Simulation summary

r2SCAN meta-GGA gives CuAu6 (space group R-3m) a Vzz(Cu) of -0.15 ×10²¹ V/m², an EFG asymmetry parameter η at the Cu site of 0.00, a modulus of the copper nuclear quadrupole coupling e²Qq/h of 0.800 MHz and a highest zero-field quadrupole resonance frequency of the Cu nuclei of 0.400 MHz.
r2SCAN meta-GGA predicts that Cd3Y (space group Fm-3m, cubic) has a cell volume per atom of 23 Å^3/atom. Experimentally, it has a volume of 25.45 Å³/atom (diffraction).